First-principles data

According to LAK, Co_{Si}⁰ (next to 3 Co and 1 Ni) in VCoNiSi3 (R3m) (24-atom host supercell, chemical potentials taken from the elemental phases) (remark: doubtful: it includes the strain energy of another functional's geometry) has a defect formation energy of 1.9 eV. At the DFT (r2SCAN) level, a sheet of SnTe (R-3m) (1 layer) shows an ionisation energy of 4.6 eV. At the PBE+D3(BJ) level, a neutral O interstitial in NbWSe3Te (P3m1) (24-atom cell, from the pure elements) shows a defect formation energy of -0.7 eV. According to DFT (PBEsol), an ordered Sb2Se1.5Te1.5(010) slab (C2/m) (4.1 Å thick) has a calculated Eg of 1.3 eV. When bulk Sb2Se1.5Te1.5 (alloy) is measured, the optical gap is 0.09 eV (optical properties). According to PBE+D3(BJ), an ordered Cd0.5Hg0.5S(11-20) slab (P3m1) (4.2 Å thick) has an ionisation energy of 6.0 eV. According to DFT-LDA, Mo_{W}⁰ (site 2 of 2) in ordered W0.75Mo0.25S2 (P-6m2) (36-atom host supercell, chemical potentials taken from the elemental phases) (remark: doubtful: it includes the strain energy of another functional's geometry) has a defect formation energy of -0.2 eV. At the DFT (PBEsol) level, a PtGeSe(100) slab (Pca2_1) (6.0 Å thick) shows a calculated Eg of 0.9 eV. At the HSE06@PBE level, the (110) surface of AlSb (F-43m) (19.6 Å film) shows a calculated Eg of 1.2 eV. Experiment gives bulk AlSb (zincblende, F-43m) a band gap of 1.6 eV (0 K). At the rev-vdW-DF2 level, a nanosheet of boron nitride (P-6m2) (3 ML) shows an ionisation energy of 6.0 eV. At the DFT (r2SCAN) level, a nanosheet of MnP2SnS6 shows a conduction band minimum below the vacuum level of 4.0 eV. According to PET-OMat-S (machine-learned potential), ordered MgSn0.5Ge0.5N2 (Pc) has a compression modulus of 128 GPa. At the PBE+D3 level, a nanosheet of rhombohedral bismuth triselenide (R-3m) (3 ML) shows an ionisation energy of 5.6 eV. At the DFT (PBE) level, an ordered Si1.5Ge0.5C(100) slab (Imm2) (4.9 Å thick) shows an electron work function of 5.1 eV. According to PBE0, BePdF6 (R-3) has a calculated width of the largest electronic gap close to EF of 4.293 eV and a calculated occupied-unoccupied gap of 4.293 eV. At the DFT (r2SCAN) level, Ag substituting for Os in Os (P63/mmc) (under +1.5% of biaxial strain in the (0001) plane, 4.17% Ag) shows a N(E) within ~0.4 eV of EF of 0.641 states/eV per atom. At the PET-MAD-S 1.6 (machine-learned potential) level, Al4CoRu3 (Im-3m) shows a volume of 13 A^3/atom. According to DFT-LDA, a thin film exposing the (001) face of calcium dibromide (about 11 Å thick, with tin in place of the outermost calcium) has an ionisation energy of 6.4 eV. At the DFT (PBEsol) level, vacancy-ordered double perovskite cesium hexaiodozirconate shows a volume of 43 A^3/atom. At the PBE+D3(BJ) level, 1T-TiS2 (P-3m1) (under +1.5% of biaxial strain in the (0001) plane) shows a cell parameter a of 3.412 angstrom and a c-axis lattice parameter of 5.477 angstrom. As measured, unstrained TiS2 (P-3m1) has a = 3.409, c = 5.703 Å (powder X-ray diffraction). According to revPBE, an ordered AgBr0.5I0.5(100) slab (C2/m) (12.8 Å thick) (remark: doubtful: the cells may differ in a second way, such as a distortion that only some of them made, so their differences needn't come from the stated change) has a calculated Eg of 1.3 eV. According to DFT-LDA, a nanosheet of 2H-tin(IV) sulfide (P-3m1) (thickness 1 layer) has a conduction band minimum below the vacuum level of 5.4 eV. Measurements on SnS2 (P-3m1) find an electron affinity of 4.16 eV (single crystal, 300 K, slight surface contamination, possible band bending, XPS and IPES). According to DFT (PBE), Ba2PbZn3O6 (C2) has a ρ of 6.281 g/cm3, a mean NN distance of 2.118 angstrom, a cell parameter a of 10.22 angstrom, a lattice constant b of 5.899 angstrom, a c-axis lattice parameter of 6.787 angstrom and a lattice parameter β (conventional cell) of 90.75 degrees. According to MACE-MPA-0+D3(BJ) (machine-learned potential), an ordered Ba0.2Sr0.8O(010) slab (Immm) (10.4 Å thick) has a specific surface energy of 0.7 J m-2. According to MACE-MPA-0 (machine-learned potential), ideal beta-cristobalite silicon dioxide has a volume of 17 A^3/atom. When it is measured, the volume is 15.04 Å³/atom (diffraction).